We ran r2SCAN meta-GGA on Lu2SbBi in #166 and found that its elastic constant C33 is 105.3 GPa, its elastic constant C44 is 54.76 GPa, its Poisson's ratio (Hill average) is 0.229, its longitudinal speed of sound in a polycrystal is 3.506 km/s, its transverse speed of sound in a polycrystal is 2.079 km/s and its elastic Debye temperature is 223.4 K.

When ScAgHfS4 in #74 (uniaxial [010] strain of -2%) is calculated with HSE06 hybrid DFT, the calculated smallest direct gap is 1.653 eV, the energy relative to the unstrained cell is 1.926 meV/atom and the uniaxial stress, positive in tension is -1.358 GPa.

When NiAu in Pm-3m (on the lattice of PdAu) is calculated with r2SCAN+SOC, the density of states within about 0.2 eV of the Fermi level is 1.233 states/eV per atom, the largest spin moment on one atom is 0.737 μB and the largest orbital moment on one atom, in size is 0.106 μB.

When Ca2Fe2Sn2C in #12 is calculated with PET-OMat-S (machine-learned potential), the shear modulus (Hill average) is 31.71 GPa, the Young's modulus (Hill average) is 81.00 GPa, the Poisson's ratio (Hill average) is 0.277, the longitudinal speed of sound in a polycrystal is 4.420 km/s, the transverse speed of sound in a polycrystal is 2.453 km/s and the elastic Debye temperature is 300.3 K.

We ran revTPSS on MnFeCo2Ni4 in #25 ((001) plane strained biaxially by -1.5%) and found that its magnetic moment is 1.49 μB per atom.

When C12H24MnN6O2S4 in #14 is calculated with MVS, the magnetic moment is 0.10 μB per atom.

We ran PET-OMat-S (machine-learned potential) on WMo8 in #139 and found that its bulk modulus is 252 GPa.

We ran HSE06 hybrid DFT on vanadium monoselenide (VSe) in #194 ((0001) plane strained biaxially by -2%) (remark: not the ground state) and found that its volume is 18.9 Å³ per atom. When unstrained VSe (P63/mmc) is measured, the volume is 16.59 Å³/atom (diffraction).

We ran r2SCAN meta-GGA on zinc sulfide (ZnS) in #156 ((10-10) plane strained biaxially by +2%) and found that its hole mass (harmonic mean over directions) is 0.461 m_e, its energy relative to the unstrained cell is 6.435 meV/atom and its mean in-plane stress, positive in tension is 2.739 GPa. In experiments on unstrained ZnS (phase not stated), the hole mass is 0.58 m_e (300 K, zincblende and wurtzite not distinguished).

When PtIrGeSi in #6 is calculated with r2SCAN meta-GGA, the volume is 15.3 Å³ per atom.

When HgInTeI in #156 is calculated with HSE06+D3, the volume is 37.4 Å³ per atom.

When Pu3Sn in #99 ((100) plane strained biaxially by +0.5%) is calculated with DFT (PBEsol), the lattice constant c is 4.596 Å, the density is 14.96 g/cm³, the mean distance to the nearest neighbour is 3.172 Å, the shortest distance from Pu to its first shell of neighbours is 3.155 Å, the longest distance from Pu to its first shell of neighbours is 3.298 Å and the strain normal to the (100) plane is -0.485 %.

We ran HSE06 hybrid DFT on V4WC4P in #166 (remark: without LO-TO splitting) and found that its highest zone-center phonon is 716 cm⁻¹.

We ran MACE-MPA-0 (machine-learned potential) on LaZnGa2 in #63 and found that its formation energy is -0.50 eV per atom.

When Hf5Ga2C3 in R-3m (-0.8% biaxial strain in the (10-10) plane) is calculated with r2SCAN meta-GGA, the volume is 15.2 Å³ per atom.

When H4CuO2Cl2 in #53 (under 7.5 GPa) is calculated with r2SCAN+SOC, the largest spin moment on one atom is 0.661 μB and the largest orbital moment on one atom, in size is 0.062 μB.

We ran HSE06 hybrid DFT on Fr2NiH4 in #139 (with the lattice vectors of Fr2PtH4) and found that its calculated band gap is 2.42 eV.

We ran MGGAC on CaZrN2 in #129 and found that its median energy of the optical transitions is 6.395 eV.

We ran DFT (PBEsol) on Ti2Co4CuRh in #123 (under 10 GPa) and found that its magnetic moment is 0.10 μB per atom.

We ran MACE-MPA-0 (machine-learned potential) on Cd4SnS4Te in #160 and found that its lowest optical phonon at the zone centre (negative if imaginary) is 33.35 cm⁻¹.

When C40 vanadium disilicide ((11-20) plane strained biaxially by +0.5%) is calculated with r2SCAN meta-GGA, the strain normal to the (11-20) plane is -0.167 %.

We ran r2SCAN meta-GGA on Ag2Ni in #164 (with the lattice vectors of Pt2Ni) and found that its calculated band gap is 0.00 eV.

We ran HSE06 hybrid DFT on Li2MgSn in #216 and found that its volume is 19.2 Å³ per atom.

When RuO2 in P42/mnm (+6.75% shear strain between [100] and [001]) is calculated with LDA (VWN), the density of states within about 0.2 eV of the Fermi level is 0.599 states/eV per atom.

When WMo2TiSe8 in #156 is calculated with rVV10, the elastic constant C33 is 53.93 GPa, the elastic constant C44 is 10.87 GPa and the Poisson's ratio (Hill average) is 0.265.

We ran DFT (PBEsol) on TiWMoCo in #44 and found that its longest distance from W to its first shell of neighbours is 3.130 Å.

We ran r2SCAN meta-GGA on Pb2BiInS5 in Cmc21 (remark: doubtful) and found that its electron effective mass is 0.36 electron masses.

When SrCaLu4O8 in #38 is calculated with r2SCAN meta-GGA, the hole mass (harmonic mean over directions) is 1.426 m_e.

We ran BEEF-vdW on CrCo5Cu2 in I4/mmm (remark: doubtful) and found that its formation energy is 0.14 eV per atom.

We ran optB88-vdW on AsCl5 in P21/c (on the lattice of SbCl5) and found that its calculated band gap is 1.14 eV.

When Ti3Pd2PtGe2Si in #38 (uniaxial [001] strain of +3%) is calculated with OFR2, the calculated band gap is 0.00 eV.

When MgGa2SiN4 in #25 is calculated with HSE12, the calculated smallest direct gap is 3.366 eV.